Simulation summary

crystal	space group	case	experimental value	method	remark	result
rhombohedral BaSrBiTaO₆	No. 146	-	-	optB88-vdW	doubtful	directionally averaged hole effective mass (harmonic mean) 0.577 m_0
hexagonal RbBr	No. 194	-	RbBr (Fm-3m): refractive index 1.553 (single crystal, at 589 nm, 298 K)	HSE06+BSE	-	E_B of the lowest-lying direct exciton 0.791 eV; energy of the lowest optically active exciton 4.319 eV; n_BSE(589 nm) 1.774
In3SbSe2	I4/mmm	+2.4% uniaxial strain along [110]	-	r²SCAN-L	-	theoretical VBM–CBM gap 0.0 eV
cubic AuLi	No. 198	-	-	HSE12	-	theoretical VBM–CBM gap 0.0 eV
tetragonal Y₂VPO₈	No. 119	-	-	PET-OMAD-S (machine-learned potential)	without LO-TO splitting	highest Γ-point phonon frequency 999 cm^-1
NbVAl	Imma	-	-	rVV10	-	density of states within about 0.4 eV of the Fermi energy 0.908 states/eV per atom
cubic TiNi₄Pt	No. 216	-	-	SevenNet-l3i5 (machine-learned potential)	-	isotropic shear modulus μ (Hill approximation) 86.31 GPa; VRH Young's modulus 229.9 GPa; elastic stiffness c11 324.1 GPa; elastic stiffness c12 179.9 GPa; elastic stiffness c44 97.36 GPa; Poisson's ratio (Hill) 0.332
rhombohedral GeP	No. 160	-	GeP (C2/m): volume 20.75 Å³/atom (90 K, diffraction)	r²SCAN+rVV10	-	atomic volume 22 Å3/atom
chalcopyrite AgInS2	I-42d	+2% uniaxial strain along [100]	-	HISS	without LO-TO splitting	highest Γ-point phonon frequency 348 cm^-1
tetragonal Ba₂ScTaO₆	No. 123	-	-	r²SCAN	-	average electron effective mass 0.63 m_0
rhombohedral MgGa₂	No. 166	-	-	HSE06	without LO-TO splitting	highest Γ-point phonon frequency 274 cm^-1
tetragonal CsInTe₂	No. 119	-	-	TPSSh	-	theoretical minimum direct energy gap 1.414 eV